4H-SiC [P6_3mc, #186], under 12 GPa pressure
functional: GGA-PBEsol
static ε_r: 10.4
experiment: SiC (4H, P63mc) at ambient pressure: static permittivity 9.7 (300 K)

Y2O3 [R-3c], on the lattice of In2O3
functional: HSE06
calculated minimum direct energy gap: 6.759 eV
experiment: unstrained Y2O3 (Ia-3): optical gap 5.61 eV (polycrystal, Tauc analysis of the UV absorption edge)

In2GaAs3 [P3m1]
functional: GGA-PBEsol
average volume per atom: 26.4 Å³/atom

IrCo2Si6 [Immm]
functional: PET-OMat-S (machine-learned potential)
average volume per atom: 13.8 Å³/atom

Pb2NbZrO6 [P4/mmm], +2% biaxial strain in the (001) plane
functional: r²SCAN
calculated band gap: 0.00 eV

Al3Ni2Pt [Fmm2, #42], -1.2% [100] uniaxial strain
functional: CHGNet 0.3.0 (machine-learned potential)
average volume per atom: 13.7 Å³/atom

rutile GeO2 [P42/mnm]
functional: PET-MAD-S 1.6 (machine-learned potential)
average volume per atom: 9.3 Å³/atom
experiment: volume 9.26 Å³/atom (diffraction)

RuGe2 [Cmce], -1% biaxial strain in the (001) plane
functional: r²SCAN
a-axis length: 11.70 Å
lattice constant b: 5.667 Å
unit-cell edge length c: 5.816 Å
mass per unit volume: 8.483 g/cm^3
mean NN distance: 2.523 Å
shortest center-to-vertex distance in the Ge coordination polyhedron: 2.466 Å

CdMgS2 [P4/mmm, #123]
functional: GGA-PBEsol
formation energy: -0.99 eV per atom

Bi2S3, two-dimensional crystal, +1% in-plane biaxial strain
functional: r²SCAN
remark: without LO-TO splitting
highest Γ-point phonon frequency: 294 cm^-1

Fe3LaO6 [P3m1, #156]
functional: MACE-MPA-0 (machine-learned potential)
remark: not the ground state; doubtful: it relaxed to a cell whose proportions differ from the given one's by over 8%
lowest ω_opt(Γ) (< 0 if imaginary): 48.69 cm^-1

Mg2ZnCdO4 [P-4m2], -1% uniaxial strain along [110]
functional: GGA-PBEsol
average volume per atom: 12.8 Å³/atom

CrB-type YGe
functional: GGA-PBEsol
average volume per atom: 22.5 Å³/atom

GaAl4As5 [Imm2], +1% uniaxial strain along [001]
functional: PBE+D3(BJ)
E_strained − E_unstrained: 0.515 meV per atom
σ_uniaxial (tensile > 0): 0.744 GPa

B3As2Sb [Imm2]
functional: GGA-PBE
v_t (polycrystal): 4.431 km s⁻¹
θ_D^el: 583.0 K

YAuTe2 [R3m, #160]
functional: GGA-PBE
mean carrier speed at the Fermi energy: 1.981 10⁵ m/s

Ti2Hf3N5 [C2/m, #12], +0.75% (100) biaxial strain
functional: PET-OMAD-S (machine-learned potential)
average volume per atom: 10.7 Å³/atom

Pd5Ca [P6/mmm, #191], +0.8% (0001) biaxial strain
functional: SevenNet-0 (machine-learned potential)
average volume per atom: 18.7 Å³/atom
experiment: unstrained Pd5Ca (P6/mmm): volume 16.15 Å³/atom (diffraction)

SnSi3 [P-3m1, #164], -1.5% (10-10) biaxial strain
functional: PET-OMat-S (machine-learned potential)
lowest ω_opt(Γ) (< 0 if imaginary): 46.50 cm^-1

SnSi4C5 [R3m, #160]
functional: HSE06+D3(BJ)-ATM
calculated band gap: 1.17 eV

Nb2LiKO6 [R3, #146]
functional: GGA-PBE
remark: doubtful: the result may have an error that comes from the set-up or the analysis
CBM effective mass: 1.14 m₀

AuKS [Cmcm, #63], -0.8% [001] uniaxial strain
functional: SevenNet-0 (machine-learned potential)
remark: doubtful: it relaxed to a cell whose proportions differ from the given one's by over 8%
E_strained − E_unstrained: 0.043 meV per atom
σ_uniaxial (tensile > 0): -0.052 GPa

CrTiI6 [R3, #146]
functional: B3LYP
net magnetic moment μ: 0.50 μB per atom

Ti2AlAgO6 [P4/mmm, #123]
functional: SevenNet-0 (machine-learned potential)
remark: without LO-TO splitting
highest Γ-point phonon frequency: 823 cm^-1

MgNaBO3 [C2/c, #15], +0.5% [100] uniaxial strain
functional: CHGNet 0.3.0 (machine-learned potential)
E_strained − E_unstrained: 0.115 meV per atom
σ_uniaxial (tensile > 0): 0.775 GPa

epsilon-GaTe [P-6m2]
functional: r2SCAN+rVV10
calculated band gap: 0.63 eV
experiment: GaTe (monoclinic layered, C2/m): band gap 1.66 eV (photoluminescence)

MgY4Ni [F-43m]
functional: GGA-PBE
maximum site-projected spin moment: 0.000 μ_B

In3GaAl2N6 [Cm]
functional: HSE06@PBE
calculated band gap: 1.97 eV

IrCo3 [P4/mmm, #123]
functional: vdW-DF-cx
DOS within ~0.2 eV of E_F: 1.394 states/eV per atom
mean carrier speed at the Fermi energy: 2.940 10⁵ m/s
spin polarisation in the vicinity of the Fermi level: -15.18 %
maximum site-projected spin moment: 1.586 μ_B

Fe2CoNi [Pmma]
functional: SevenNet-l3i5 (machine-learned potential)
remark: without LO-TO splitting
highest Γ-point phonon frequency: 272 cm^-1

AuCu3-type Sn3Y, at the lattice parameters of YPb3
functional: LDA
bulk modulus: 43 GPa

SnHf3O8 [I2_12_12_1, #24]
functional: HSE06@PBE
calculated band gap: 5.60 eV